triclinic Fe₃TiO₆ (P-1), transition: Néel; PBE+U linear response; Curie-Weiss temperature by linear response -582 K; magnon bandwidth by linear response 61 meV; magnon speed by linear response 16.5 km/s
cubic RbCaAlF₆ (F-43m); r2SCAN; density 3.25 g/cm³; energy above competing phases 34 meV/atom; cohesive energy 5.12 eV/atom
tetragonal LaMnSi (P4/nmm); r2SCAN; density 5.54 g/cm³; energy above competing phases -43 meV/atom; cohesive energy 4.55 eV/atom
triclinic CuSnF₆ (P-1); optB86b-vdW; density 4.71 g/cm³; energy above competing phases -36 meV/atom
tetragonal NaTlSn₂ (P4/mmm); r2SCAN; energy of formation -0.06 eV per atom
K2HgGeSe4 (I-42m); r2SCAN+rVV10; energy of formation -0.84 eV per atom
trigonal manganese antimonate (P-31m); r2SCAN; shear modulus 59 GPa; Young's modulus 155 GPa
Cs3AgTe2 (Cmcm); PBE; computed band gap 0.81 eV
tetragonal MnPd₂F₆ (P4₂/mnm); r2SCAN+U; energy above competing phases 11 meV/atom
orthorhombic BaSb₂O₄ (C222₁); r2SCAN+rVV10; density 6.01 g/cm³; cohesive energy 4.72 eV/atom
RbF (Pm-3m); HSE06; computed least direct gap 8.40 eV [measured: RbF (NaCl structure, Fm-3m): band gap = 10.3 eV]
orthorhombic LiSc₃Al₃Si₂ (Amm2); PBE; energy of formation -0.51 eV per atom
CuBeAs (F-43m); r2SCAN; computed least direct gap 1.50 eV
tetragonal KTl₂PdCl₅ (P4/mmm); r2SCAN+rVV10; net moment 0.00 μB per atom
tetragonal Pa(BH₄)₄ (I-42m); r2SCAN; density 3.25 g/cm³; energy above competing phases 36 meV/atom; cohesive energy 3.43 eV/atom; states at Fermi level 0.35 per eV per atom [measured: Pa(BH4)4 (phase not stated): density = 2.63 g/cm³]
orthorhombic VNiAs (Pnma); PBE; volume 13.1 Å³ per atom
tetragonal Sr₂RhOsO₆ (I4/m); HSE06; computed band gap 1.10 eV
tetragonal KMoF₅ (P4/mmm); PBE; energy of formation -2.62 eV per atom
Ni7O8 (Fm-3m); r2SCAN+U; lead of parallel spins over the best other order -107 meV per magnetic atom
tetragonal Sr₂RuN₂ (I4/mmm), compare: mixture; LDA; volume in LDA 17.95 Å³ per atom; formation energy in LDA -0.655 eV per atom
monoclinic AgInSn₂S₆ (C2/m); r2SCAN; computed least direct gap 1.31 eV
tetragonal YThN₂ (I4₁/amd); r2SCAN; net moment 0.00 μB per atom
trigonal CaZn₂Sb₂ (P-3m1); r2SCAN+rVV10; computed least direct gap 0.15 eV [measured: band gap = 0.26 eV (polycrystal, thermal gap from the Seebeck maximum)]
orthorhombic Sc₂SeS₂ (Immm); r2SCAN+rVV10; net moment 0.00 μB per atom
cubic lithium chromate(V) (P-43m); r2SCAN+U; net moment 0.00 μB per atom
calcite-type iron borate (R-3c); r2SCAN; density 4.26 g/cm³; energy above competing phases 1 meV/atom; cohesive energy 5.99 eV/atom [measured: density = 4.28 g/cm³ (trigonal, 298 K, X-ray density)]
monoclinic CsCu₃TiS₄ (P2₁/m); r2SCAN+rVV10; energy of formation -0.99 eV per atom
hexagonal LiSnN (P6₃mc); vdW-DF-cx; volume 15.4 Å³ per atom
orthorhombic TlMn₂AuTe₄ (Imma); r2SCAN+rVV10; density 7.99 g/cm³; cohesive energy 3.18 eV/atom; states at Fermi level 0.301 per eV per atom
hexagonal Ho₃FeAl₃Si₂ (P-62m); PBE (remark: 4f moments left out); net moment 0.00 μB per atom
orthorhombic HgCd₂AsAt₃ (Pmm2); r2SCAN+rVV10; density 6.98 g/cm³
Sc2MgAl (Fm-3m), pH: 7; a Pourbaix diagram (r2SCAN, with tabulated energies of ions and oxides); driving force to decompose in water at pH 7 and 0 V 4.77 eV per atom; share of its atoms other than O and H that dissolve or leave as gas at pH 7 and 0 V 25 %; volume of the solids with oxygen that it turns into at pH 7 and 0 V, over its own 1.3